Ti3Nb3Au2 (R32) by r2SCAN => resistivity from phonons at 300 K (in the basal plane) 61.74 μΩ cm, resistivity from phonons at 300 K (along c) 65.76 μΩ cm, electron-phonon coupling constant λ 0.317, electrons' mean free path at 300 K 5.235 nm
Ag3Cu (P63/mmc) by r2SCAN => resistivity from phonons at 300 K (in the basal plane) 3.070 μΩ cm, resistivity from phonons at 300 K (along c) 2.535 μΩ cm, electron-phonon coupling constant λ 0.204, electrons' mean free path at 300 K 30.92 nm
ordered W0.5Mo0.5Ge0.25Si1.75 (P4mm) by r2SCAN => resistivity from phonons at 300 K (in the basal plane) 17.33 μΩ cm, resistivity from phonons at 300 K (along c) 12.06 μΩ cm, electron-phonon coupling constant λ 0.089, electrons' mean free path at 300 K 39.04 nm
CaPd2Ge2 (I4/mmm) by r2SCAN => resistivity from phonons at 300 K (in the basal plane) 26.83 μΩ cm, resistivity from phonons at 300 K (along c) 18.41 μΩ cm, electron-phonon coupling constant λ 0.578, electrons' mean free path at 300 K 5.303 nm; vs experiment: electron–phonon coupling constant = 0.51 (by McMillan's formula, inverted McMillan formula from Tc and the Debye temperature)